DFT results

1. ZrN (P63/mmc), -0.5% uniaxial strain along [0001]: PET-OMat-S (machine-learned potential) cell volume per atom 12.1 Å^3/atom [observed: unstrained ZrN (Fm-3m): volume = 11.99 Å³/atom (diffraction)]
2. ZnSeO4 (zinc selenate) (F-43m): DFT-PBEsol (remark: doubtful) density of states within about 0.2 eV of the Fermi energy 0.509 states/eV per atom
3. Ca2BiCl (P3m1): DFT (LDA) (remark: doubtful) mh* (harmonic average over directions) 0.659 mₑ
4. ordered Ge0.75Sn0.25 (P-3m1), +1.6% biaxial strain in the (0001) plane: DFT-PBE (remark: without LO-TO splitting) highest-frequency Γ mode without LO–TO splitting 259 cm^-1
5. Sb2Te3 (antimony tritelluride) (R-3m), +2% biaxial strain in the (0001) plane: PBE+D3(BJ) lowest zone-center optical phonon frequency (negative if imaginary) 52.01 cm^-1
6. PbFCl-type yttrium oxide chloride, +2.25% shear strain between [001] and [100]: DFT (LDA) strain-induced change in total energy 0.894 meV atom⁻¹, shear stress 0.804 GPa
7. rock-salt TiN (Fm-3m), +2% biaxial strain in the (001) plane: DFT-PBE lowest zone-center optical phonon frequency (negative if imaginary) 442.7 cm^-1
8. Ca4Co2O7 (Cmce): PBE+U cell volume per atom 12.9 Å^3/atom